{"compound": "Bi5 S4 Sb1 Te5", "space_group": "Cm, no. 8", "system": "2D slab, 2L", "method": "HSE06+D3(BJ)", "calculated min. direct gap [eV]": 1.388}
{"compound": "S7 Sn4 Te1", "space_group": "P3m1, no. 156", "method": "HSE06+D3", "calculated min. direct gap [eV]": 1.596}
{"compound": "Bi1 Lu1 O4(010) surface", "space_group": "C2/c, no. 15", "system": "10.9 Å slab", "method": "PBEsol", "calculated min. direct gap [eV]": 0.895}
{"compound": "Pt1 S1 Se1", "space_group": "C2/m, no. 12", "method": "r2SCAN+D3(BJ)", "calculated min. direct gap [eV]": 0.767}
{"compound": "As1 S1 Si1", "space_group": "P-1, no. 2", "system": "2D slab, 1 monolayer", "method": "r2SCAN+D3(BJ)", "calculated min. direct gap [eV]": 2.549}
{"compound": "F6 Ge1 Li2", "space_group": "P42/mnm, no. 136", "method": "HISS", "calculated min. direct gap [eV]": 10.14}
{"compound": "La1 Se2(001) surface", "space_group": "P21/c, no. 14", "system": "16.8 Å slab", "method": "PBEsol", "calculated min. direct gap [eV]": 0.717}
{"compound": "Na1 P1 Rb2(10-10) surface", "space_group": "P63/mmc, no. 194", "system": "4.6 Å slab", "method": "PBEsol", "remark": "doubtful: the gap is so narrow that the bands may be crossed or inverted", "calculated min. direct gap [eV]": 0.210}
{"compound": "Ag1 O4 P1 Zn1(100) surface", "space_group": "I-4, no. 82", "system": "5.1 Å slab", "method": "LDA", "calculated min. direct gap [eV]": 2.166}
{"compound": "orthorhombic LaYO3", "space_group": "Pnma", "system": "(001) surface, 11.7 Å film", "method": "HISS", "calculated min. direct gap [eV]": 4.980}
{"compound": "Se1 Zn1(11-20) surface", "space_group": "R3m, no. 160", "system": "6.0 Å slab", "method": "HSE06", "calculated min. direct gap [eV]": 3.280, "experiment": "bulk Se1 Zn1 (cubic, F-43m): band gap = 2.8 eV"}
{"compound": "Ag2GeS3", "space_group": "Imm2", "system": "(100) surface, 7.6 Å film", "method": "HSE06", "calculated min. direct gap [eV]": 2.408, "experiment": "bulk Ag2GeS3 (Cmc21): smallest direct gap = 2.13 eV (powder, UV-vis diffuse reflectance)"}
{"compound": "C1 K1 N1 Se1(010) surface", "space_group": "Pbcm, no. 57", "system": "13.4 Å slab", "method": "r²SCAN", "calculated min. direct gap [eV]": 4.184}
{"compound": "Ga3 In1 S1 Se3", "space_group": "Pm, no. 6", "system": "2D slab, 2L", "method": "HSE06+D3", "calculated min. direct gap [eV]": 2.448, "hole effective mass (harmonic mean over directions) [mₑ]": 3.740}
{"compound": "O3 Ti1 Zn1(110) surface", "space_group": "P-1, no. 2", "system": "11.7 Å slab", "method": "HSE06", "calculated min. direct gap [eV]": 4.661, "experiment": "bulk O3 Ti1 Zn1 (R-3): band gap = 3.1 eV"}
{"compound": "monoclinic Cu2SiS3(010) surface", "space_group": "Cc, no. 9", "system": "16.6 Å slab", "method": "HSE06", "calculated min. direct gap [eV]": 2.063, "experiment": "bulk Cu2SiS3 (Cc): band gap = 2.56 eV (powder)"}
{"compound": "ScSbSe2Te", "space_group": "Cm", "system": "sheet, 2 layers", "method": "LDA", "remark": "doubtful: the gap is so narrow that the bands may be crossed or inverted", "calculated min. direct gap [eV]": 0.330}
{"compound": "Au1 Li1 P2(010) surface", "space_group": "C2/m, no. 12", "system": "4.8 Å slab", "method": "TM", "calculated min. direct gap [eV]": 1.550}
{"compound": "Hg1 Mg1 Te2(100) surface", "space_group": "Pmn21, no. 31", "system": "6.9 Å slab", "method": "PBEsol", "calculated min. direct gap [eV]": 1.505}
{"compound": "Ba1 Cu2 Sb2 Se6(010) surface", "space_group": "P-1, no. 2", "system": "6.8 Å slab", "method": "PBEsol", "calculated min. direct gap [eV]": 0.628}
{"compound": "Al2 As4 Ba2 Mg1(010) surface", "space_group": "C2/m, no. 12", "system": "8.1 Å slab", "method": "PBEsol", "remark": "doubtful: the gap is so narrow that the bands may be crossed or inverted", "calculated min. direct gap [eV]": 0.102}
{"compound": "As4 Ga4 In1 Sb1(010) surface", "space_group": "Imm2, no. 44", "system": "8.3 Å slab", "method": "HSE06", "calculated min. direct gap [eV]": 1.329}
{"compound": "As1 Cd1 Cs1", "system": "thin (100)-oriented layer, thickness ≈ 9 Å, indices referred to the ordered cell, Bi substituted for the outermost As", "method": "HISS", "calculated min. direct gap [eV]": 0.747}
{"compound": "H1 O1 S1 Y1(010) surface", "space_group": "P21/m, no. 11", "system": "7.7 Å slab", "method": "r2SCAN+D3(BJ)-ATM", "calculated min. direct gap [eV]": 3.375}
{"compound": "Cd2 Hg1 Mg1 Te4", "space_group": "P3m1, no. 156", "method": "PBEsol", "calculated min. direct gap [eV]": 0.367}
{"compound": "Cl2 Cs1 Li1(100) surface", "space_group": "P4/nmm, no. 129", "system": "12.1 Å slab", "method": "HSE06", "calculated min. direct gap [eV]": 6.031}
{"compound": "Bi1 Sb1 Se2 Te1", "space_group": "P21/m, no. 11", "system": "2D slab, 1 monolayer", "method": "TM", "calculated min. direct gap [eV]": 1.252, "experiment": "bulk Bi1 Sb1 Se2 Te1 (tetradymite solid solution, R-3m): band gap = 0.3 eV (77 K, scanning tunneling spectroscopy)"}
{"compound": "IrAsTe", "space_group": "P21/c", "method": "LAK", "calculated min. direct gap [eV]": 0.977}
{"compound": "Ag2 Ge1 K2 Se4", "space_group": "Fddd, no. 70", "method": "HSE06", "calculated min. direct gap [eV]": 2.136}
{"compound": "tetragonal zircon BiVO4", "space_group": "I41/amd", "system": "(100) surface, 7.3 Å film", "method": "r²SCAN", "calculated min. direct gap [eV]": 3.437}
{"compound": "Ba2 Cu2 Hf1 S5", "space_group": "C2/m, no. 12", "method": "vdW-DF-C09", "calculated min. direct gap [eV]": 0.411}
{"compound": "K1 Te1(11-20) surface", "space_group": "P63/mmc, no. 194", "system": "8.3 Å slab", "method": "HSE06", "calculated min. direct gap [eV]": 1.577}